Calculated properties

## In2CuAg3 [Pm, No. 6]
DFT (r2SCAN) results
density of states within about 0.2 eV of the Fermi level: 0.256 states/eV per atom

## GaNi2Ta2 [Cmmm, No. 65]
DFT (r2SCAN) results
density: 12.95 g/cm³
mean distance to the nearest neighbour: 2.519 Å
lattice constant a: 4.091 Å
lattice constant b: 12.42 Å
lattice constant c: 2.770 Å
mean distance from the Ta site to its 13 nearest neighbours: 2.770 Å

## Ba4AsBiO [I4mm]
TASK results
hole mass (harmonic mean over directions): 0.414 m_e

## Ga4AlN5 [I4/m, No. 87]
DFT (r2SCAN) results
lowest optical phonon at the zone centre (negative if imaginary): 176.7 cm⁻¹
mean electronic relative permittivity: 6.694
long-wavelength refractive index (mean over directions): 2.587
birefringence (extraordinary less ordinary index): 0.013
experiment: Al0.2Ga0.8N (alloy, P63mc): electronic permittivity = 4.77 (film, in the basal plane, room-temperature infrared reflectance fit)

## Pt3Ir [I4/mmm, No. 139]
HSE03 results
density of states within about 0.2 eV of the Fermi level: 1.066 states/eV per atom
mean Fermi velocity: 4.076 10⁵ m/s

## dreyerite (bismuth vanadium tetraoxide), +1.6% biaxial strain in the (001) plane
DFT (r2SCAN) results
lattice constant a: 7.420 Å
lattice constant c: 6.380 Å
density: 6.124 g/cm³
mean distance to the nearest neighbour: 1.836 Å
shortest distance from Bi to its first shell of neighbours: 2.434 Å
longest distance from Bi to its first shell of neighbours: 2.491 Å
experiment: unstrained BiVO4 (dreyerite, I41/amd): density = 6.25 g/cm³ (X-ray); unstrained BiVO4 (zircon, I41/amd): a = 7.3, c = 6.457 Å

## SiC (carborundum) [I212121, No. 24], at 15 GPa
hybrid DFT (HSE06) results
volume: 10.1 Å³ per atom
experiment: SiC (51-layer polytype, R3m) at ambient pressure: volume = 10.34 Å³/atom (diffraction)

## GaAl3P2Sb2 [Pm, No. 6]
DFT-PBEsol results
bulk modulus: 67 GPa

## Ga5InP3As3 [P3m1, No. 156]
DFT (r2SCAN) results
volume: 22.4 Å³ per atom

## Al2AsSb [Pmn21]
DFT-PBEsol results
longitudinal speed of sound in a polycrystal: 5.139 km/s
transverse speed of sound in a polycrystal: 2.887 km/s
elastic Debye temperature: 323.6 K

## CuGd3O6 [P-1, No. 2]
DFT-PBEsol results
energy of formation: -2.84 eV per atom

## MgHgCd2S4 [Pmm2, No. 25]
DFT-PBEsol results
computed band gap: 0.94 eV